First-principles data

Formula  Space group  System  Functional  Remark  top zone-centre optical mode [cm-1]  measured
Ba3Au2Zn2As4  P-3m1  -  DFT-HSE06  without LO-TO splitting  202  -
calcium titanate-type MgAl₂O₄  -  +1% uniaxial strain along [001]  DFT-r2SCAN  without LO-TO splitting  792  unstrained MgAl2O4 (cubic spinel, Fd-3m): highest zone-centre phonon 768 cm⁻¹ (single crystal, confocal Raman)
VO  P4/nmm  +2.25% shear strain between [100] and [001]  DFT (LDA)  without LO-TO splitting  487  -
AuSi  Immm  -  HSEsol  without LO-TO splitting  426  -
pyrite-type GeN₂  -  at 10 GPa  DFT-PBEsol  without LO-TO splitting  1030  -
InAl₃N₂As₂  P3m1  +3.6% shear strain between [1-100] and [11-20]  DFT-PBEsol  without LO-TO splitting  669  -
copper oxide Cu₃O  P3̄1m  at 6 GPa  DFT-PBEsol  without LO-TO splitting  456  -
Sr₂K₂NiO₂Se₂  I4/mmm  -  DFT-PBEsol  without LO-TO splitting  359  -
SnHfSiGeO7  P1  -2.4% uniaxial strain along [001]  DFT-r2SCAN  without LO-TO splitting  951  -
magnesium mercury oxide Mg₃HgO₄  P6̄m2  -  SevenNet-l3i5 (machine-learned potential)  without LO-TO splitting  526  -
indium gallium antimonide InGa₅Sb₆  R3  -1% biaxial strain in the (0001) plane  DFT-r2SCAN  without LO-TO splitting  226  -
Cu₂Al₂SO₃  Cm  -  DFT-r2SCAN  without LO-TO splitting  662  -
GeSi₅C₅Sn  P3m1  +1.6% biaxial strain in the (0001) plane  GFN1-xTB (tight binding)  without LO-TO splitting  829  -
Ta2V3Ni  R-3m  -  DFT-r2SCAN  without LO-TO splitting  365  -
gallium aluminum nitride Ga₄AlN₅  I4̄  -  DFT-PBEsol  without LO-TO splitting  696  -
AgCuZnSnTe₄  I4̄  -  PET-MAD-S 1.6 (machine-learned potential)  without LO-TO splitting  187  -
gold copper aluminum oxide AuCuAl₂O₄  P6̄m2  -  DFT-r2SCAN  without LO-TO splitting  830  -
InGa₃P₃Sb  R3m  +1% biaxial strain in the (0001) plane  DFT-PBEsol  without LO-TO splitting  355  -
Mg₃BN₃  P6₃/mmc  -  DFT-HSE06  without LO-TO splitting  1874  -
La3CoSb  Pm-3m  -  optB88-vdW  without LO-TO splitting  141  -
CsRb₂NbSe₃Te  Cm  -  DFT-PBEsol  without LO-TO splitting  318  -
double perovskite Cs₂NaInCl₆  -  on the lattice of Cs2AgInCl6  DFT-HSE06  without LO-TO splitting  288  unstrained Cs2NaInCl6 (Fm-3m): highest zone-centre phonon 294.6 cm⁻¹ (single crystal, Raman spectroscopy)
Ta-Nb-Mo compound Ta₃NbMo₂  P4/mmm  -  SevenNet-0 (machine-learned potential)  without LO-TO splitting  157  -
lanthanum zirconium scandium germanide La₂ZrScGe₂  Immm  at 2 GPa  DFT-HSE06  without LO-TO splitting  249  -
Au-Ag-Zn compound AuAg₂Zn  P4/mmm  -  DFT-r2SCAN  without LO-TO splitting  172  -
MgBi2O6  P42/mnm  +3% uniaxial strain along [001], other dimensions held  DFT-PBEsol  without LO-TO splitting  612  -
BaHgSbH  P4/nmm  on the lattice of BaHgAsH  PET-MAD-S 1.6 (machine-learned potential)  without LO-TO splitting  778  -
tungsten telluride W₃Te₄  P6₃/m  +1.5% uniaxial strain along [1-100]  DFT-r2SCAN  without LO-TO splitting  207  -
Ruddlesden-Popper Ba₂SnO₄  I4/mmm  +1.6% biaxial strain in the (001) plane  DFT-PBEsol  without LO-TO splitting  544  -
1T-NbTe₂  P3̄m1  -1.5% uniaxial strain along [1-100], other dimensions held  rVV10  without LO-TO splitting  247  unstrained NbTe2 (monoclinic distorted 1T, C2/m): highest zone-centre phonon 254.1 cm⁻¹ (Raman spectroscopy)
lanthanum zinc silicide LaZnSi  P6̄m2  -  DFT (LDA)  without LO-TO splitting  333  -
La-In compound La₃In₂  Immm  -  PET-OMat-S (machine-learned potential)  without LO-TO splitting  142  -